Simulation summary

When Ga incorporated on the Hg sublattice (Ga_Hg) in ZnHgCd2Te4 (space group R3m) (1 of 4 replaced) is calculated with DFT-HSE06, the calculated widest gap near the Fermi level is 0.798 eV and the calculated gap between filled and empty levels is 0.000 eV.

We ran Hartree-Fock on Se substituting for Te (site 2 of 2) in BaSrAg2Te2F2 (space group P4mm) (1 in 8) and found that its calculated widest gap near the Fermi level is 8.102 eV and its calculated gap between filled and empty levels is 8.102 eV.

We ran optB86b-vdW on InGa3Al3N7 (space group R3m) and found that its calculated widest gap near the Fermi level is 1.122 eV and its calculated gap between filled and empty levels is 1.122 eV.

When a freestanding sheet of AlAuClBr3 is calculated with TASK, the calculated widest gap near the Fermi level is 4.333 eV and the calculated gap between filled and empty levels is 4.333 eV.

When hexagonal perovskite Ta4Ba5O15 is calculated with r²SCAN-L, the calculated widest gap near the Fermi level is 3.337 eV and the calculated gap between filled and empty levels is 3.337 eV. When it is measured, the band gap is 3.98 eV (powder, UV-vis diffuse reflectance).

We ran r²SCAN+D3(BJ)-ATM on Bi incorporated on the Se sublattice (Bi_Se) in Ag2BeGeSe4 (space group I-4) (1 of 16 replaced) and found that its calculated widest gap near the Fermi level is 0.314 eV and its calculated gap between filled and empty levels is 0.314 eV.

We ran PBEsol0 on tetragonal InAgSe2 and found that its calculated widest gap near the Fermi level is 1.484 eV and its calculated gap between filled and empty levels is 1.484 eV. Measurements on it find a band gap of 1.2 eV.

We ran DFT-HSE06 on ZnHgCdSe3 (space group P3m1) and found that its calculated widest gap near the Fermi level is 0.824 eV and its calculated gap between filled and empty levels is 0.824 eV.